DFT results

Calculations on Ba3Ho2P4S16 (space group Pbcn) with vdW-DF2 yield a mean atomic volume of 27.0 A^3/atom. When Ba3Ho2P4S16 (Pbcn) is measured, the volume is 24.58 Å³/atom (293 K, diffraction).
Calculations on BiSbTeSe₂ (space group R3m, #160) with DFT-r2SCAN yield a static dielectric constant κ of 76.8. Experiment gives BiSbTeSe2 (alloy, R-3m) a static permittivity of 200 (in the basal plane, Drude-Lorentz fit of far-infrared reflectivity).
Calculations on potassium triborate (space group P2₁/c, #14) with optB88-vdW yield a theoretical min. direct gap of 5.26 eV.
With DFT-PBEsol, we obtain for alpha-WB (space group I41/amd) a mean atomic volume of 10.3 A^3/atom. When it is measured, the volume is 10.27 Å³/atom (diffraction).